Calculated properties

With PBEsol+SOC, we obtain for GaCoMn2 (F-43m) (+2.4% (111) biaxial strain) a net magnetization of 1.88 μ_B/atom. Measurements on unstrained GaCoMn2 (F-43m) find a saturation moment per atom of 0.525 μB (5 K, magnetometry). With WC, we obtain for Al4Co2Fe (I4/mmm) a net magnetization of 0.00 μ_B/atom. Calculations on AlNiFeTa (F-43m) (using the TaFeIrAl cell parameters) with HSE yield a net magnetization of 0.50 μ_B/atom. Calculations on AgAuNi2 (Fm-3m) (using the Ni2AuSn cell parameters) with AM05 yield a net magnetization of 0.12 μ_B/atom. Calculations on NiPtFe (I4mm) with r²SCAN yield a net magnetization of 1.40 μ_B/atom. Calculations on LaFe2SbAs (Cmcm) with HISS (remark: doubtful: the cell isn't fully relaxed) yield a net magnetization of 1.33 μ_B/atom. Calculations on CuSeO3 (P-1) (using the AgSeO3 cell parameters) with rVV10 yield a net magnetization of 0.20 μ_B/atom. Experiment gives unstrained CuSeO3 (Pnma) a saturation moment per atom of 0.16 μB (powder, SQUID magnetometry in 1 T). Calculations on MoCs2F5 (P4/mmm) (+0.75% (001) biaxial strain) with r2SCAN+SOC (remark: not the ground state) yield a net magnetization of 0.37 μ_B/atom. Calculations on AlMn (Pm-3m) with v2-sregTM yield a net magnetization of 1.36 μ_B/atom. With LDA, we obtain for InRuBa2O6 (Fm-3m) (remark: not the ground state) a net magnetization of 0.29 μ_B/atom. With GGA-PBEsol, we obtain for L10 PtFe (P4/mmm) (under uniaxial strain of +2% in the [100] direction) a net magnetization of 1.63 μ_B/atom. In the lab, unstrained PtFe (P4/mmm) shows a net moment of 1.7 μB/atom. With r²SCAN, we obtain for Bi3Mn6Se2S (C2/m) (remark: not the ground state) a net magnetization of 2.24 μ_B/atom. With TM, we obtain for InCuNi (Imma) (using the NiAuIn cell parameters) a net magnetization of 0.00 μ_B/atom. Calculations on Ni4Mn3Co (P4/mmm) with TASK (remark: not the ground state) yield a net magnetization of 1.92 μ_B/atom. Calculations on InAg2PdCo (P3m1) with r²SCAN yield a net magnetization of 0.42 μ_B/atom. With r²SCAN, we obtain for AlFe2Ge (Fm-3m) a net magnetization of 0.09 μ_B/atom. Calculations on SnNi2In (P4/mmm) (using the PdNi2Sn cell parameters) with GGA-PBEsol yield a net magnetization of 0.00 μ_B/atom. With vdW-DF, we obtain for MnZrBa2O6 (Fm-3m) (remark: not the ground state) a net magnetization of 0.30 μ_B/atom. With r2SCAN+rVV10, we obtain for WVS2Te2 (P3m1) a net magnetization of 0.16 μ_B/atom. With r²SCAN, we obtain for MoCo2 (Immm) (+2% biaxial strain in the (001) plane) a net magnetization of 0.84 μ_B/atom. Calculations on FeSc3O (Pm-3m) (-1% (111) biaxial strain) with r2SCAN+rVV10 yield a net magnetization of 0.23 μ_B/atom. With r2SCAN+D3(BJ), we obtain for TiV2S5Te (P3m1) a net magnetization of 0.22 μ_B/atom. Calculations on Ga2CoFe (C2/m) with r²SCAN (remark: doubtful) yield a net magnetization of 0.21 μ_B/atom. Calculations on Fe2Co3Si (P-3m1) with r²SCAN yield a net magnetization of 1.81 μ_B/atom.